Calculated properties

Task: estimate the MACE-MPA-0 (machine-learned potential) result for BFePd in No. 8.
Answer: VRH shear modulus G 69.45 GPa and Hill Young's modulus EH 187.8 GPa

Task: estimate the PET-OMat-S+D3(BJ) (machine-learned potential) result for antifluorite Li2Te.
Answer: atomic volume 21.2 Å3/atom
When it is measured, the volume is 22.93 Å³/atom (diffraction).

Q: What does PBEsol give for Cd3O7Zn4 in No. 44?
A: The atomic volume is 13.5 Å3/atom.

Task: estimate the r²SCAN result for an isolated sheet of ordered Sn0.5Ge0.5SSe (uniaxial strain of +1% parallel to the shortest primitive vector).
Answer: cell length a 3.671 Å, b-axis length 6.280 Å, average distance from each atom to its closest neighbor 2.520 Å, z_max − z_min of the atomic positions 3.155 Å, minimum first-shell coordination distance d_min of Ge 2.493 Å and maximum first-shell bond length around germanium 2.542 Å

Q: What does WC give for an isolated sheet of HfSe6TiZr (biaxially strained in plane by +0.75%)?
A: The electron affinity is 5.29 eV.

Q: What does MACE-MPA-0 (machine-learned potential) give for CoRuSi6V in No. 107?
A: The VRH shear modulus G is 63.79 GPa, the Hill Young's modulus EH is 167.4 GPa, the C11 is 173.4 GPa, the C12 is 122.9 GPa, the C13 is 129.3 GPa and the C33 is 253.9 GPa.

Q: What does MACE-MPA-0 (machine-learned potential) give for Nb3Si4Zr in No. 25?
A: The ΔHf is -0.39 eV atom⁻¹.

Q: What does PBE0 give for ordered Ge0.375Si0.625 in No. 156 (strained +3.38% in shear between [1-100] and [0001]) (remark: doubtful: the step to a band edge, which was taken from another method's bands, may not hold here)?
A: The computed energy gap is 1.77 eV.